We ran HSE06@PBE on the (100) surface of CdZn2S3 [I-4m2, #119] (3.9 Å slab) and found that its ionization energy is 6.72 eV.

We ran r2SCAN on the (11-20) surface of Si-XII (film thickness: 11.7 Å, termination: H) and found that its ionization energy is 4.64 eV.

We ran PBEsol+D3 on the (001) surface of stishovite (SiO2) [P42/mnm, #136] (9.4 Å slab) and found that its ionization energy is 6.55 eV. Experiment gives SiO2 (amorphous) an ionisation energy of 9.4 eV.

When a 2D form of GeBi2Te4 [R3m, #160] (1-layer slab) is calculated with rev-vdW-DF2 (remark: doubtful), the ionization energy is 5.49 eV.

When a 2D form of HfSSe [Cm, #8] (2-layer slab) is calculated with r²SCAN+D3(BJ) (remark: doubtful), the ionization energy is 6.07 eV.

We ran RPBE on the (001) surface of orthorhombic Ta3N5 (10.2 Å slab) and found that its ionization energy is 4.30 eV. Measurements on Ta3N5 (orthorhombic, Cmcm) find an ionisation energy of 6.2 eV (nanostructure, UPS).

When the (0001) surface of phenacite-type Ge3N4 (4.6 Å slab) is calculated with LDA, the ionization energy is 6.27 eV.

When the (11-20) surface of Pb2SnS2Se [P3m1] (4.3 Å film) is calculated with LDA, the ionization energy is 4.91 eV.

When a sheet of MgCdCl4 [C2/m] (2 layers) is calculated with LDA (remark: doubtful: the cell isn't fully relaxed), the ionization energy is 8.13 eV.

When the (11-20) surface of ordered Cd0.8Hg0.2S [R3m, #160] (6.3 Å slab) is calculated with PBE, the ionization energy is 5.82 eV.

When a 2D form of Ge2PBr [Pmn21, #31] (2-layer slab) is calculated with rev-vdW-DF2, the ionization energy is 5.67 eV.

We ran revPBE+D3 on the (110) surface of zinc blende AlSb (6.6 Å slab) and found that its ionization energy is 4.86 eV. In the lab, it shows an ionisation energy of 5.15 eV (single crystal, (110) face, photoelectric threshold).

We ran PBE on the (001) surface of MgGeO3 [C2/m, #12] (17.8 Å slab) and found that its ionization energy is 7.00 eV.

When the (001) surface of Pb3SeTe2 [Immm, #71] (13.4 Å slab) is calculated with PBEsol, the ionization energy is 4.59 eV.

When a 2D form of AlNbN2Br2 [Pm, #6] (2-layer slab) is calculated with PBE+D3(BJ), the ionization energy is 5.46 eV.

When the (010) surface of Al4P2AsSb [Cm] (10.1 Å film) is calculated with HSE06@PBE, the ionization energy is 5.60 eV.

When the (001) surface of rutile HfO2 [P42/mnm, #136] (8.0 Å slab) is calculated with TPSS, the ionization energy is 5.15 eV.

We ran PBE+D3 on silicon incorporated on the antimony sublattice (3-fold site) in a sheet of Bi2Sb2SeTe2S3 (25% Si substitution) and found that its ionization energy is 5.00 eV.

When the (110) surface of anatase TiO2 [I41/amd] (6.7 Å film) is calculated with LAK, the ionization energy is 6.87 eV. Experiment gives TiO2 (anatase, I41/amd) an ionisation energy of 7.3 eV (valence band maximum relative to vacuum).

When the (11-20) surface of NaLaOSe [R3m, #160] (8.0 Å slab) is calculated with PBE, the ionization energy is 4.63 eV.

When the (100) surface of ordered Ge0.25Si0.75 [C2/m, #12] (film thickness: 12.7 Å, termination: H) is calculated with PBEsol, the ionization energy is 4.64 eV.

We ran LDA on a 2D form of Hf2ZrS6 and found that its ionization energy is 6.49 eV.

We ran PBE+D3(BJ) on the (010) surface of In3PAsSb [Imm2] (6.6 Å film) and found that its ionization energy is 4.68 eV.

We ran PBEsol on the (100) surface of Na3LiAgCl3Br2 [Imm2, #44] (6.0 Å slab) and found that its ionization energy is 4.93 eV.